According to r²SCAN+rVV10, monoclinic Ag₂CdGeS₃Te (001) (Cm, monoclinic) (remark: may be polar) has a surface energy of 0.91 J/m^2.

At the G0W0 from r²SCAN (with r²SCAN's spin-orbit coupling added) level, Ag2MgGeS4 (I-4) shows a computed spin-orbit-corrected G0W0 minimum direct gap of 2.65 eV and a computed minimum direct gap minus fundamental gap from G0W0 with spin-orbit coupling of 0.00 eV.

According to r2SCAN, the (121) surface of HgO2 (Pbca) has a surface energy of 0.49 J/m^2.

At the r2SCAN level, orthorhombic AlLi₃O₅Si (Pna2₁, orthorhombic) shows a ΔEf of -2.84 eV/atom.

According to the study of a defect (r²SCAN, along one configuration coordinate), Si on P's site in Mg2SnGeP4 (I-4) has a defect Huang-Rhys factor S of 7.4 and a room-temperature linewidth of the acceptor emission band of 0.27 eV.

According to r2SCAN, tetragonal intermetallic ThAu₂Al₂ (103) (P4/nmm, tetragonal) has a WF of 4.13 eV.

At the r²SCAN+rVV10 level, trigonal HgMgSSe (011̄3) (P3m1, trigonal) (remark: may be polar) shows a surface energy of 0.55 J/m^2.

At the r2SCAN level, Ni47PtCu16 (I4/mmm) shows a ΔEf of 0.05 eV/atom.

At the r2SCAN level, monoclinic intermetallic PtPbBi (P2/m, monoclinic) shows a theoretical density of 12.64 g/cm^3, a ΔE vs. competing phases of 7 meV per atom, a cohesive energy of 3.84 eV/atom and a density of states at the Fermi level of 0.46 per eV per atom.

According to r2SCAN, orthorhombic iridium zinc boride Ir₁₁Zn₆B₅ (010) (Pmm2, orthorhombic) has a surface energy of 1.89 J/m^2.

According to r²SCAN+U, Rb2Ti2O5 (C2/m) has a ΔEf of -2.89 eV/atom.

At the r2SCAN level, tetragonal zirconium selenide Zr₃Se (P4₂/n, tetragonal) shows a ΔEf of -0.79 eV/atom.

At the r2SCAN level, monoclinic barium titanium oxide Ba₃Ti₃O₈ (C2/m, monoclinic) (remark: the magnetic order is undecided) shows a net magnetic moment μ of 0.14 μ_B/atom.

According to the study of adsorption in HSE06 (starting from r²SCAN+rVV10's structures), tetragonal Ag₂GeHgSe₄ (110) (I4̄2m, tetragonal) (slab: large) has a HSE06 adsorption energy of CO of -0.27 eV.

According to r2SCAN, B2 CoGa (110) (Pm3̄m, cubic) has a WF of 4.85 eV.

At the r²SCAN+D4 level, monoclinic C₈F₁₂PtS₄ (102̄) (P2₁/c, monoclinic) shows a surface energy of 0.08 J/m^2.

According to HSE06, as a correction to r²SCAN+rVV10, orthorhombic cesium yttrium mercury sulfide CsYHgS₃ (010) (Cmcm, orthorhombic) has an IP (HSE06, most stable facet) of 3.82 eV and an electron affinity χ calculated with HSE06 of 0.70 eV.

According to r2SCAN, monoclinic barium titanium oxide Ba₂Ti₃O₈ (C2/m, monoclinic) has a net magnetic moment μ of 0.00 μ_B/atom.

At the the study of a defect (r²SCAN, against HSE06's band edges) level, a vacant selenium site in spinel CdSe₄Y₂ shows a formation energy of the defect with the Fermi level at mid-gap, under growth conditions that favour it of 0.76 eV.

At the the study of doping limits (r²SCAN, against HSE06's band edges) level, cubic lutetium oxide (Lu₂O₃) (Ia3̄, cubic) shows an n-type Fermi-level limit below EC of -0.25 eV and a p-type pinning level E_pin − E_VBM of 0.39 eV.

At the r2SCAN level, hexagonal lutetium silicide Lu₅Si₃ (P6₃/mcm, hexagonal) shows a rigidity modulus of 68 GPa and a Young's modulus of 162 GPa.

According to PBEsol, hexagonal intermetallic Fe₃Sn (P6₃/mmc, hexagonal) has a net magnetic moment μ of 1.64 μ_B/atom. In the lab, it shows a net moment of 1.7 μB/atom (at 2 K, by SQUID magnetometry, on a single crystal).

At the DD-r²SCANH with spin-orbit coupling level, rhombohedral potassium zinc phosphide KZn₄P₃ (R3̄m, rhombohedral) shows a DD-r²SCANH direct–fundamental gap difference Eg,dir − Eg of 0.26 eV.

According to r2SCAN, orthorhombic samarium rhodium germanide SmRh₃Ge₂ (Imma, orthorhombic) has a V/N of 16.9 Å^3/atom.

At the r²SCAN+rVV10 level, the (001) surface plane of triclinic scandium thiophosphate (ScPS₄) (P1̄, triclinic) shows a surface energy of 0.13 J/m^2.

According to r²SCANh, ZnSn2O5 (Cmcm) has a V/N of 12.9 Å^3/atom.

According to r²SCAN+rVV10, tetragonal zirconium titanium oxide Zr₂TiO₆ (P4₂/mnm, tetragonal) has a K0 of 224 GPa.

According to r2SCAN, tetragonal intermetallic Mg₃CuAu₄ (P4/mmm, tetragonal) has a rigidity modulus of 31 GPa and a Young's modulus of 86 GPa.

According to r2SCAN, monoclinic Na₂O₆SnTe (001) (P2₁/c, monoclinic) has an E_vac − E_VBM of 5.67 eV.

According to r2SCAN, the (130) surface of CaNiIn2 (Cmcm) (no spin) has a WF of 3.67 eV.

At the HSE06 level, cubic thallium yttrium oxide TlY₃O₆ (Ia3̄, cubic) shows a net magnetic moment μ of 0.00 μ_B/atom.

At the r2SCAN level, monoclinic BCsSe₃ (P2₁/c, monoclinic) shows a ΔEf of -0.70 eV/atom.